Computed values

DFT-HSE06 gives rock-salt HfN (Fm-3m) (+5.4% shear strain between [001] and [110]) a wavenumber of the lowest-lying optical phonon at the Brillouin zone centre (negative if imaginary) of 504.2 cm⁻¹.

DFT-HSE06 gives Cu₃S₂ (R32) (at the lattice parameters of Pd₃S₂) a wavenumber of the lowest-lying optical phonon at the Brillouin zone centre (negative if imaginary) of 79.56 cm⁻¹.

DFT-HSE06 gives SrMgAu₂ (P4/mmm) a bulk modulus B of 54 GPa.

B3PW91 gives Ga₂Se₂Te (I4₁md) (-0.5% uniaxial deformation along [001]) a volume of 29.7 A^3/atom. As measured, unstrained Ga2Se2Te (I41md) has a volume of 28.26 Å³/atom (diffraction).

DFT-PBEsol predicts that LiSrBi (P6₃/mmc) has a wavenumber of the lowest-lying optical phonon at the Brillouin zone centre (negative if imaginary) of 56.15 cm⁻¹, an energy at which optical absorption first reaches 10 per micrometre of 1.683 eV, a R at 589 nm of 53.05 %, a real part of the complex refractive index at 589 nm of 5.421, a k at 589 nm of 2.225 and a real part of the complex refractive index at 193 nm of 0.753.

DFT-PBEsol predicts that Ag₂InAlSeS₃ (P1) has a bulk modulus B of 65 GPa.

vdW-DF3-opt1 gives Na₄CsI₅ (Immm) a calculated min. direct gap of 3.366 eV.

DFT-r2SCAN predicts that Ca₂Sn₂SbP (P4mm) has an E_f of -0.74 eV atom⁻¹.

DFT-PBEsol predicts that SrTiSb (I4/mmm) has an E_f of -0.60 eV atom⁻¹.

rVV10 gives ScAlGe (I4/mmm) a density of electronic states g(E) within roughly 0.2 eV on either side of the Fermi level of 0.419 states/eV per atom.

BEEF-vdW predicts that SiGe (Iba2) has an E_f of 0.20 eV atom⁻¹.

DFT (LDA) predicts that Ca₂LaInN (P4/mmm) has a density of electronic states g(E) within roughly 0.2 eV on either side of the Fermi level of 0.960 states/eV per atom.

MACE-MPA-0 (machine-learned potential) predicts that CaHf₂Pt₃ (P4/mmm) has a bulk modulus B of 110 GPa.

AM05 predicts that Pb₃SiGe₈ (P1) (remark: doubtful: it includes the strain energy of another functional's geometry) has a mixing energy relative to PbGe₂ and SiGe₂ in the Imm2 structure of 20.46 meV atom⁻¹.

DFT-PBEsol predicts that RbMgSb (P4/nmm) has a volume of 33.2 A^3/atom.

DFT-r2SCAN predicts that TiGe (Cmcm) has a density of electronic states g(E) within roughly 0.2 eV on either side of the Fermi level of 0.478 states/eV per atom and a mean Fermi speed of 2.857 10⁵ m/s.

DFT-PBEsol predicts that ZnO (P3m1) ((0001) plane strained biaxially by -1.2%) has a wavenumber of the lowest-lying optical phonon at the Brillouin zone centre (negative if imaginary) of 53.61 cm⁻¹.

revTPSS gives MgZrNi₂ (Amm2) (remark: doubtful: it includes the strain energy of another functional's geometry) an E_f of -0.21 eV atom⁻¹.

DFT-PBEsol predicts that SnSi₅ (I4̄m2) (P = 4.5 GPa) (remark: without LO-TO splitting) has an ω_max(Γ) of 501 cm⁻¹.

DFT-PBEsol gives LiCaP (P63/mmc) an E_f of -1.04 eV atom⁻¹.

DFT-PBEsol gives MgZn2C3N6 (C2/m) (remark: doubtful: it relaxed to a cell whose proportions differ from the given one's by over 8%) a hole eff. mass (directional harmonic avg.) of 0.843 mₑ, a Hill shear modulus of 29.37 GPa, a VRH Young's modulus of 81.25 GPa, an ω_max(Γ) of the simulation cell of 2100 cm⁻¹, a mixing energy relative to MgCN₂ and ZnCN₂ in the R3̄m structure of 0.994 meV atom⁻¹ and a Poisson's ratio ν_H in the Hill approximation of 0.383.

MN15 predicts that K₂Mg₂AsBi (P4mm) has a calculated min. direct gap of 2.034 eV.

DFT-HSE06 predicts that BaMgSi (Pnma) has a calculated band gap of 0.37 eV.

r²SCAN+D4 gives CuBC₄N₄ (P4̄3m) a static ε_r of 3.3.

DSH+SOC gives ScSi₂NbO₈ (I4̄) a calculated min. direct gap of 5.495 eV.

rVV10 gives Zn3GaAlS6 (R3m) an E_f of -0.89 eV atom⁻¹.

DFT-r2SCAN gives CsAgAsCl₆ (C2) (remark: without LO-TO splitting) an ω_max(Γ) of 301 cm⁻¹.

PET-OMAD-S (machine-learned potential) predicts that Tl₅Br₃I₂ (C2/m) has a bulk modulus B of 16 GPa.

HSE12s gives Pt2Mo-type VNi₂ ((010) plane strained biaxially by +0.8%) a density of electronic states g(E) within roughly 0.2 eV on either side of the Fermi level of 0.631 states/eV per atom, a mean Fermi speed of 4.856 10⁵ m/s, a strain-induced change in total energy of 0.887 meV atom⁻¹ and an average in-plane stress (tensile positive) of 1.700 GPa.

PBEsol+DMFT gives MoPt (Amm2) a calculated band gap of 0.00 eV.

DFT (LDA) gives Fe6Sn3SiGe2 (Immm) a volume of 12.7 A^3/atom.

DFT (LDA) predicts that Ca₂IrCdC (P4/mmm) has a calculated band gap of 0.00 eV.